First-principles data

Task: estimate the r2SCAN result for V3Cr5 (P4/mmm).
Answer: V/N 11.9 Å³ per atom

Task: estimate the HISS result for orthorhombic Co$_{2}$Ge$_{2}$Lu (Fmmm, No. 69).
Answer: V/N 14.8 Å³ per atom

Q: What does LDA give for hexagonal SeTe$_{2}$ (P6$_{3}$mc, No. 186)?
A: The V/N is 27.9 Å³ per atom.

Task: estimate the SG4 result for tetragonal Bi$_{3}$Ga$_{2}$In (I$\bar{4}$m2, No. 119).
Answer: V/N 33.6 Å³ per atom

Q: What does HSE06 give for tetragonal MoTa$_{2}$ (P4/mmm, No. 123)?
A: The V/N is 17.1 Å³ per atom.

Q: What does PBEsol give for tetragonal CaGe$_{2}$PtSi (I4mm, No. 107) (under biaxial strain of +1.2% in the (110) plane)?
A: The V/N is 19.0 Å³ per atom.

Q: What does LDA give for RbNa5H6 (P-62m)?
A: The V/N is 14.9 Å³ per atom.

Task: estimate the PBEsol result for rhombohedral BaRh$_{2}$Sn (R$\bar{3}$m, No. 166) (uniaxial [0001] strain of +0.75%).
Answer: V/N 24.7 Å³ per atom

Task: estimate the r2SCAN+D3(BJ)-ATM result for rhombohedral AsO$_{8}$Sr$_{3}$V (R3m, No. 160).
Answer: V/N 13.8 Å³ per atom

Task: estimate the HISS result for tetragonal MgZr$_{3}$ (I4/mmm, No. 139).
Answer: V/N 22.7 Å³ per atom

Task: estimate the WC result for trigonal LaRbSe$_{2}$ (P$\bar{3}$m1, No. 164).
Answer: V/N 33.5 Å³ per atom
Experimentally, LaRbSe2 (R-3m) has a volume of 33.60 Å³/atom (153 K, diffraction).

Task: estimate the PBEsol result for orthorhombic Al$_{2}$CuZr (Cmcm, No. 63).
Answer: V/N 16.0 Å³ per atom

Q: What does r2SCAN give for wolframite-type MgWO4 (P2/c)?
A: The V/N is 10.9 Å³ per atom.
As measured, it has a volume of 11.00 Å³/atom (diffraction).

Task: estimate the PBEsol+U result for tetragonal S$_{4}$VY (I4$_{1}$/a, No. 88).
Answer: V/N 21.0 Å³ per atom

Q: What does PBEsol give for tetragonal BiCa$_{4}$ClTe$_{2}$ (I4/mmm, No. 139)?
A: The V/N is 30.4 Å³ per atom.

Q: What does PBEsol give for tetragonal BeMgSe$_{2}$ (P$\bar{4}$m2, No. 115)?
A: The V/N is 21.2 Å³ per atom.